First-principles data

When Ga2O3 (R-3c) is measured, the bulk modulus is 220 GPa (powder, synchrotron X-ray diffraction in a diamond-anvil cell). At the r2SCAN+rVV10 level, α-Ga2O3 [R-3c] shows a B0 of 240 GPa.

At the r2SCAN level, tetragonal Ba1 Cu2 O5 Sc2 Se2 Sr2 [I4/mmm, #139] shows a mass density of 5.60 g/cc, a signed distance to the hull of all other phases (positive above) of -12 meV atom⁻¹ and an atomization energy per atom of 5.56 eV atom⁻¹.

In experiments on Ca1 Mo1 O4 (I41/a), the bulk modulus is 83 GPa. At the r2SCAN level, orthorhombic Ca1 Mo1 O4 [Pbcn, #60] shows a B0 of 75 GPa.

At the r2SCAN level, the (20-1) face of monoclinic Fe2 Ni13 O16 [C2/m, #12] shows an E_surf of 1.1 J m-2.

According to r2SCAN, orthorhombic Ba1 Li2 Sb2 Sr1 [Pmc21, #26] has a formation energy per atom of -1.1 eV atom⁻¹.

According to r2SCAN, CoSn2 [I4/mcm] has a largest atomic magnetic moment of 0.59 μ_B, a magnetization of 0.00 T, a magnitude of the spin polarization at the Fermi level of 0.00 % and a FM stabilisation energy against the most favourable competing order of -18.3 meV per magnetic atom.

According to HSE06, LuSc3O6 [Ia-3] has a volume per atom of 12 Å3/atom.

At the r2SCAN level, tetragonal Si2 Tc1 W7 [P4/mmm, #123] shows a mass density of 15.96 g/cc, a signed distance to the hull of all other phases (positive above) of 43 meV atom⁻¹, an atomization energy per atom of 7.26 eV atom⁻¹ and an electronic density of states at the Fermi level N(EF) of 0.34 per eV per atom.

At the r2SCAN level, tetragonal In1 Ni12 Zr3 [P-4m2, #115] shows a mass density of 8.82 g/cc, a signed distance to the hull of all other phases (positive above) of 0 meV atom⁻¹, an atomization energy per atom of 5.08 eV atom⁻¹ and an electronic density of states at the Fermi level N(EF) of 0.64 per eV per atom.

According to r2SCAN, trigonal Al7 Cu1 Zr4 [P-3m1, #164] has a modulus of elasticity in shear of 94 GPa and an E-modulus of 224 GPa.

At the r2SCAN+rVV10 level, triclinic Be3 Cd2 S1 Se4 [P1, #1] shows a magnetization M of 0.0 Bohr magnetons per atom.

At the rev-vdW-DF2 level, orthorhombic Ga1 O1 [Pnnm, #58] shows a magnetization M of 0.0 Bohr magnetons per atom.

According to HSE06, cubic Te3 Y2 [Ia-3, #206] has a theoretical minimum direct band gap of 1.84 eV and a theoretical band-gap energy (incl. SOC) of 1.61 eV.

At the r2SCAN+rVV10 level, the (10-1) face of monoclinic F6 Ge2 O2 W1 [Pc, #7] (remark: perhaps lowered by a distortion) shows an E_surf of 0.5 J m-2.

At the r2SCAN level, the (011) face of orthorhombic Co1 Ni1 [Pmma, #51] shows an E_surf of 2.4 J m-2.

At the r2SCAN level, jeppeite (K2Ti6O13) shows a B0 of 128 GPa.

At the r2SCAN+U+rVV10 level, monoclinic Br6 Cu1 Tl3 [P21/c, #14] shows a formation energy per atom of -0.7 eV atom⁻¹.

According to r2SCAN, trigonal Be1 Se2 Zn1 [P3m1, #156] has a B0 of 71 GPa.

When Er1 Mn2 Si2 (I4/mmm) is measured, the ordered moment is 8.9 μB (for Er). At the r2SCAN level, tetragonal Er1 Mn2 Si2 [I4/mmm, #139] (remark: 4f moments left out) shows a largest atomic magnetic moment of 2.35 μ_B, a magnetization of 0.00 T, a magnitude of the spin polarization at the Fermi level of 0.00 % and a FM stabilisation energy against the most favourable competing order of -31 meV per magnetic atom.

According to r2SCAN+rVV10, against HSE06's band edges, the V(Te) defect in monoclinic Bi2 Sr9 Te6 [P21/c, #14] has a donor level below the CBM of 0.41 eV and an ionisation energy of the defect's deepest level with respect to the closer band edge of 0.41 eV.

According to r2SCAN+U (on a learned potential's structures, which DFT didn't relax again where its forces were small, with any size correction from that potential's own relaxations), rhombohedral Fe6 O32 Ti6 Zn11 [R-3m, #166] (ion: Cu, by: interstitial, directions: 1) has a copper interstitial migration energy along the most favorable pathway of 1.88 eV.

At the the Bethe-Salpeter equation (on r2SCAN's bands) level, alpha-PbO2-type GeO2 [Pbcn] (gap: HSE06) shows a BSE binding energy of the lowest singlet exciton of 0.192 eV, an energy separation from S1 to the first bright excitonic state of 0.000 meV and an offset above S1 of the lowest singlet exciton that is not optically dark of 0.000 meV.

At the r2SCAN level, the (211) face of tetragonal Al2 Fe1 Ni1 [P4/mmm, #123] shows a vacuum work function of 4.6 eV.

According to HSE06, triclinic Cu1 Gd3 O6 [P-1, #2] has a theoretical energy gap of 2.2 eV.

At the r2SCAN level, tetragonal Bi1 Rh1 [P4/nmm, #129] shows a magnetization M of 0.0 Bohr magnetons per atom.

According to r2SCAN+U, orthorhombic Al7 Cr8 O48 Sb8 Tl1 [Cmm2, #35] has a B0 of 228 GPa.

According to r2SCAN+rVV10, triclinic Ge1 In14 Mn1 Se16 Te8 [P1, #1] has a modulus of elasticity in shear of 12 GPa and an E-modulus of 29 GPa.

According to r2SCAN+rVV10, BiZnO2F [P4mm] has a B0 of 76 GPa.

At the r2SCAN+rVV10 level, tetragonal Bi16 I6 Pt11 [P4212, #90] shows a magnetization M of 0.0 Bohr magnetons per atom.

According to r2SCAN, Ga4Al12GeAs15 [R3m] has a formation energy per atom of -0.5 eV atom⁻¹.

At the HSE06 level, monoclinic Al5 La5 N1 O23 Sc4 Si1 Y1 [C2, #5] shows a volume per atom of 13 Å3/atom.

According to r2SCAN+rVV10, triclinic Cl8 Cs1 K3 Sn2 [P1, #1] has a B0 of 15 GPa.